DFT results

SevenNet-0 (machine-learned potential) gives B2 MgLi (space group Pm$\bar{3}$m) a Voigt–Reuss–Hill shear modulus of 10.84 GPa, a VRH-averaged elastic modulus E of 28.80 GPa, an elastic modulus C$_{11}$ of 33.38 GPa, an elastic modulus C$_{12}$ of 25.12 GPa, an elastic modulus C$_{44}$ of 20.22 GPa and an isotropic Poisson ratio (VRH) of 0.328.

DFT (LDA) predicts that a 2D sheet of CdSiSeTe$_2$ (bilayer, one layer rotated by 180°, Te directly above Se) (remark: doubtful) has a vacuum work function of 4.84 eV.

DFT-PBEsol predicts that PtPdTe4 (space group P2/m) has a volume per atom of 24.1 Å^3/atom.

DFT-PBEsol gives Al$_2$InN$_3$ (space group Imm2) (remark: doubtful) a hole effective mass (harmonic mean over directions) of 1.272 mₑ.

DFT-r2SCAN gives CrMoNi6 (space group Pmm2) (1 + 1 superlattice) a net magnetic moment μ of 0.33 Bohr magnetons per atom.

B3PW91 predicts that ordered SnSe$_{0.5}$S$_{0.5}$ (space group Pmc2$_1$) ((1+1) SL) has a calculated band-gap energy of 1.55 eV.

DFT-PBEsol predicts that InGaP2 (space group Pca21) (2 + 2 superlattice) has an electron band mass of 0.06 mₑ. In experiments on InGaP2 (alloy, F-43m), the electron mass is 0.092 m_e (film, optically detected cyclotron resonance).

DFT-r2SCAN predicts that rock-salt ScN has a Voigt–Reuss–Hill shear modulus of 168.6 GPa, a VRH-averaged elastic modulus E of 400.4 GPa, an elastic modulus C$_{11}$ of 417.0 GPa, an elastic modulus C$_{12}$ of 111.4 GPa, an elastic modulus C$_{44}$ of 180.1 GPa and an isotropic Poisson ratio (VRH) of 0.187.

DFT (LDA) predicts that NiRuSi$_2$ (space group Pmn2$_1$) (remark: doubtful: it includes the strain energy of another functional's geometry) has a formation energy from the elements of -0.63 eV atom⁻¹.

DFT-PBE gives Ag$_2$O (space group Fm$\bar{3}$m) a calculated band-gap energy of 0.00 eV. In the lab, Ag2O (Pn-3m) shows a band gap of 1.4 eV.

DFT-PBE gives Zr2TaTiSi4 (space group Pm) (1 + 1 superlattice) an average distance from Ti to its 7 nearest neighbors of 2.662 Å and an average distance from Ta to its 7 nearest neighbors of 2.675 Å.

MACE-MPA-0 (machine-learned potential) gives RuAlBi$_2$O$_6$ (space group R3) ((2+2) SL) a volume per atom of 12.2 Å^3/atom.

DFT-PBE predicts that NiCrAs (space group Pmm2) has a net magnetic moment μ of 0.77 Bohr magnetons per atom. As measured, NiCrAs (P-62m) has a saturation moment per atom of 0.3713 μB (powder, 4.2 K, SQUID magnetometry).

rev-vdW-DF2 gives a 2D sheet of MoTe$_2$ (bilayer, parallel stacking, Te over Te) a lattice parameter a of 3.529 Å, a ⟨d$_{NN}$⟩ of 2.729 Å, a z$_{max}$ − z$_{min}$ of the atomic positions of 11.44 Å and a vertical separation of the two layer centers of 7.807 Å.

DFT (LDA) gives a 2D sheet of VS$_2$ (180°-twisted bilayer with S in the hollow position) a net magnetic moment μ of 0.04 Bohr magnetons per atom.

rev-vdW-DF2 predicts that a sheet of WSe2 has a lattice parameter a of 3.299 Å, a ⟨d$_{NN}$⟩ of 2.542 Å and a z$_{max}$ − z$_{min}$ of the atomic positions of 3.367 Å.